DFT results

| Formula | Symmetry | System | Functional | Remark | Ionization potential [eV] | lab value |
|---|---|---|---|---|---|---|
| CaPb2Br6 | - | neutral missing Pb atom (v_{Pb}) in a sheet, simulation box of 27 atoms | DFT-r2SCAN | - | 7.12 | - |
| Sc2AsSb | R-3m | (11-20) surface, 3.9 Å film | DFT-HSE06 | - | 5.02 | - |
| YInI6 | - | neutral Y-on-In antisite (Y_{In}) in a sheet, simulation box of 32 atoms | DFT-PBEsol | - | 6.44 | - |
| Cs2NaScH6 | - | (110) slab, with a thickness of about 9 Å | HSEsol | - | 5.67 | - |
| Rb2TiCl4Br2(101) surface | I4/mmm | 11.7 Å slab | DFT (LDA) | - | 6.57 | - |
| ordered CuTe0.5Se1.5(010) surface | Cc | 17.1 Å slab | HSE12 | - | 5.43 | - |
| RhClI2 | C2/m | atomically thin sheet, 1 ML | MS0 | - | 6.09 | - |
| SnPtO4 | C2/m | atomically thin sheet, N = 3 layers | HSE06+D3 | - | 8.66 | - |
| ordered InP0.25As0.75(100) surface | Pmn2_1 | 6.4 Å slab | DFT-PBEsol | - | 4.98 | - |
| Mo2Se3Te | - | sheet | vdW-DF2 | doubtful | 5.77 | - |
| KCaBrI2 | P21/m | (010) surface, 9.2 Å film | DFT-r2SCAN | - | 6.39 | - |
| MgB2C2(001) surface | Pnnm | 8.3 Å slab | r2SCAN+D3(BJ) | - | 5.27 | - |
| SbP | R3m | atomically thin sheet, 1 ML | HSE06+D3(BJ) | doubtful | 5.73 | - |
| NbSe2I2 | - | sheet | SCAN+rVV10 | - | 5.49 | - |
| Pb3CdS2Se2 | R-3m | (11-20) surface, 8.3 Å film | DFT-r2SCAN | - | 5.02 | - |
| antifluorite Li2S | Fm-3m | (110) surface, 4.0 Å film | vdW-DF | - | 5.23 | - |
| Rb2MgCl2Br2(100) surface | I4/mmm | 5.0 Å slab | vdW-DF-cx | - | 5.69 | - |
| LiCdBO3(001) surface | P-1 | 11.0 Å slab | BEEF-vdW | - | 6.18 | - |
| GeSe | R-3m | atomically thin sheet, N = 2 layers | r2SCAN+rVV10 | - | 4.67 | GeSe (orthorhombic layered, Pnma): ionisation energy = 5.48 eV (XPS) |
| HfWS4(100) surface | P2_1 | 11.3 Å slab | DFT-HSE06 | - | 5.12 | - |
| Rb2YScS4 | - | (11-20) slab, around 8 angstroms thick, outermost rubidium swapped out for potassium | DFT-r2SCAN | - | 4.79 | - |
| Th2N2Se(11-20) surface | P-3m1 | 6.0 Å slab | DFT-HSE06 | - | 4.35 | - |
| Ga4BP5 | R3m | (11-20) surface, 7.4 Å film | rMS-RPBEl | - | 5.35 | - |
| ordered Sn0.8Ge0.2Se2 | C2/m | atomically thin sheet, 1 ML | DFT (LDA) | - | 5.99 | - |